Calculated properties

V$_2$Rh$_4$O$_9$ in Pbam, No. 55 was studied in PBE+U, where its net magnetic moment equals 0.40 μB per atom. A sheet of BiSbGa2Te6 (+1.5% biaxial strain in its plane) was studied in PBE, where its mean distance to the nearest neighbour equals 2.721 Å, its height between the outermost atoms equals 8.684 Å, its shortest distance from Bi to its first shell of neighbours equals 2.990 Å and its longest distance from Bi to its first shell of neighbours equals 3.400 Å. Ga$_2$NI in P-6m2, No. 187 was studied in r²SCAN+rVV10, where its formation energy equals -0.02 eV per atom. Within HSE06@PBE, carborundum in P3m1, No. 156 is found to have a theoretical band gap of 1.90 eV. When SiC (3C) is measured, the band gap is 2.3 eV (indirect; same value listed for 0 K and room temperature). Within SevenNet-l3i5 (machine-learned potential), Sn$_3$STe$_2$ in P-3m1, No. 164 is found to have a lowest optical phonon at the zone centre (negative if imaginary) of -58.95 cm⁻¹. Within PBEsol, Zr$_6$SiGeO$_{16}$ in C2, No. 5 is found to have a mean electron effective mass of 1.54 electron masses. Y$_2$ScAlN$_4$ in P2/m, No. 10 was studied in PBEsol, where its lattice constant a equals 5.619 Å, its lattice constant b equals 3.241 Å, its lattice constant c equals 5.659 Å, its density equals 5.253 g/cm³, its mean distance to the nearest neighbour equals 2.247 Å and its β of the conventional cell equals 110.3 °. Within PBE, HfZrO4 in Pmn21 (at 2 GPa) is found to have a volume of 12.8 Å³ per atom. Within PBE, zirconium(IV) silicate in C2, No. 5 is found to have a theoretical smallest direct gap of 4.849 eV. Within PET-OMat-S (machine-learned potential), MgYAuPb in F-43m, No. 216 is found to have a formation energy of -0.55 eV per atom. Within PBE+D3(BJ), α-SnO in P4/nmm is found to have a volume of 17.5 Å³ per atom. Measurements on it find a volume of 17.46 Å³/atom (diffraction). Within rSCAN, NbW2C3 in P3m1 (P3m1 order with 17% unlike pairs) is found to have a density of states within about 0.4 eV of the Fermi level of 0.520 states/eV per atom.